Q: What does r²SCAN give for the sodium palladium telluride NaPd2Te3 (#166)?
A: The G is 7 GPa and the Young's modulus (Y) is 20 GPa.

Task: estimate the the Bethe-Salpeter equation (on r2SCAN's bands) result for HfGe2O6 (#162) (gap: G0W0).
Answer: S_1 exciton binding energy (BSE) 0.770 eV, splitting between the lowest singlet and the lowest bright exciton 64 meV, E(first non-dark singlet) − E(S_1) 64 meV, total oscillator strength f_tot of the first bright exciton 0.39 per nm³, f_osc (first bright exciton, optimal polarization) 0.6 per nm³ and E(S_1) − E(T_1) 18.5 meV

Q: What does r²SCAN give for the (-121) surface of ScTi9N10 (P-1)?
A: The surface energy per unit area is 1.48 J m-2.

Q: What does isotropic Eliashberg theory in r2SCAN give for delta′-NbN?
A: The isotropic Eliashberg T_c (r2SCAN, SOC-corrected where applicable) is 0.0 K.

Task: estimate the r²SCAN result for the (1 1 0) surface plane of zirconium silicide Zr3Si (#86).
Answer: E_vac − E_F 3.34 eV

Task: estimate the r²SCAN result for the cesium copper sulfide CsCu3S3 (#63).
Answer: incompressibility 24 GPa

Task: estimate the r²SCAN result for CdAl4As4S (R3m).
Answer: calculated electronic band gap 0.00 eV

Q: What does r²SCAN give for intermetallic SmCuIn2 (1 1 2) (#139)?
A: The E_vac − E_F is 3.96 eV.

Q: What does r²SCAN give for intermetallic Mn2Fe5Al (#123)?
A: The 58.4 nm reflectivity calculated with time-dependent DFT is 9.2 %, the 30.4 nm reflectivity calculated with time-dependent DFT is 0.44 %, the TD-DFT optical penetration depth δ_p at λ = 58.4 nm is 10.0 nm and the TD-DFT optical penetration depth δ_p at λ = 30.4 nm is 27.0 nm.

Task: estimate the r2SCAN+rVV10 result for the bismuth selenide Bi8Se3 (#166).
Answer: formation energy -0.19 eV per atom

Q: What does r²SCAN give for the calcium zirconium manganese silicide CaZrMn4Si4 (#123)?
A: The G is 83 GPa and the Young's modulus (Y) is 205 GPa.

Q: What does r²SCAN give for the yttrium zinc germanide YZnGe (#194)?
A: The formation energy is -0.78 eV per atom.

Task: estimate the r²SCAN result for the magnesium mercury telluride MgHg2Te3 (#44).
Answer: incompressibility 39 GPa

Task: estimate the r²SCAN result for Hg2Cd (I4/mmm).
Answer: mean atomic volume 23.9 Å³ per atom

Task: estimate the phonons at Γ and the response to a field (r2SCAN+rVV10) result for SrGeOSe2 (#19).
Answer: zero-frequency dielectric constant ε(0) given to AMSET 11.0 and effective phonon energy for polar optical scattering 19 meV

Task: estimate the AMSET without the carriers' screening of phonons (r2SCAN's bands fitted to HSE06's, with spin-orbit coupling) result for Ta2Pd3Se8 (Pbam).
Answer: electron mobility at 600 K (AMSET) 59 cm²/(V s), (S²σ)_max (n-type, T = 600 K, AMSET) 35.6 μW/(cm K²), AMSET thermopower at n = 10¹⁹ cm⁻³ and T = 600 K -441 μV K⁻¹, ZT at optimal n-type doping (T = 600 K, assumed κ_L) 1.29, AMSET electron mobility along the second-best axis at 600 K 75 cm²/(V s) and Fröhlich scattering rate for electrons in the pristine material at 600 K 41.2 per ps

Q: What does G0W0 with the Wannier-Mott model (from r2SCAN) give for Al2CTe (#122)?
A: The G0W0-BSE energy of the first direct exciton is 1.68 eV.

Q: What does r²SCAN give for Sr2NiMoO6 (I4/m)?
A: The G is 61 GPa and the Young's modulus (Y) is 162 GPa.

Task: estimate the r2SCAN+U result for BaCu(PO4)F (#19) (remark: without scattering by spins).
Answer: BTE-calculated LTC along the a axis at room temperature using r2SCAN+U 1.51 W/(m·K), lattice contribution to the thermal conductivity along b at room temperature (Peierls–Boltzmann equation, r2SCAN with a Hubbard U correction) 2.00 W/(m·K), c-axis lattice thermal conductivity at room temperature from the Boltzmann transport equation with r2SCAN+U 1.90 W/(m·K), phonon thermal conductivity κ_ph in the direction where it is highest, from the Boltzmann equation with r2SCAN+U at room temperature 2.00 W/(m·K) and average lattice thermal conductivity of the isotopically pure crystal at room temperature (BTE, r2SCAN+U) 1.81 W/(m·K)

Task: estimate the r²SCAN result for Cu3AsTe4 (#121).
Answer: formation energy -0.06 eV per atom

Task: estimate the r²SCAN result for HP-clinoenstatite MgSiO3.
Answer: mean atomic volume 10.1 Å³ per atom
In experiments on MgSiO3 (Pbca), the volume is 10.42 Å³/atom (diffraction).

Q: What does r2SCAN+U give for the (0001) surface plane of strontium nickel oxide SrNi4O8 (#166)?
A: The VBM depth below vacuum is 2.63 eV.

Task: estimate the HSE06 result for RhAsS (P213).
Answer: calculated electronic band gap 1.95 eV
Measurements on RhAsS (phase not stated) find a band gap of 1.2 eV.

Task: estimate the r²SCAN result for the (1 0 -1) surface plane of actinium platinum oxide Ac5Pt2O12 (#12).
Answer: E_vac − E_F 3.30 eV

Task: estimate the r2SCAN+U, with HSE06's ε∞ result for LaCr3(BO3)4 (#155).
Answer: maximum phonon frequency ω_max at Γ (with NAC) 1451 cm⁻¹

Q: What does r²SCAN give for the (0 4 3) surface plane of gallium titanium oxide Ga2TiO5 (#63)?
A: The surface energy per unit area is 1.01 J m-2.

Q: What does r2SCAN+rVV10 give for CaCdSn2As4 (I-4)?
A: The net spin moment is 0.00 μ_B/atom.

Q: What does r2SCAN+rVV10 give for In4PbBi3 (I4/mcm)?
A: The intermediate principal plasma energy normalized to the largest is 1, the flat-surface solar absorptance is 20 %, the visible light transmission (VLT) at 10 nm film thickness is 12 %, the plasmonic FOM (−Re ε/Im ε) at 1550 nm is 0.09, the R at 1550 nm is 79 % and the reflectivity difference ΔR between polarisations at λ = 1550 nm is 8 points.

Q: What does r²SCAN give for the cadmium chromium selenide CdCr4Se8 (#216)?
A: The incompressibility is 51 GPa.

Q: What does r²SCAN give for the scandium tin carbide Sc4Sn2C (#139)?
A: The density is 4.81 g/cm^3, the energy relative to competing phases is -15 meV atom⁻¹, the E_coh is 5.16 eV per atom and the Fermi-level density of states is 0.07 per eV per atom.

Q: What does HSE06 give for LiSi2P3 (Cmc21)?
A: The calculated electronic band gap is 2.17 eV.

Q: What does r²SCAN give for the iridium zirconium silicide Ir2ZrSi (#62)?
A: The net spin moment is 0.00 μ_B/atom.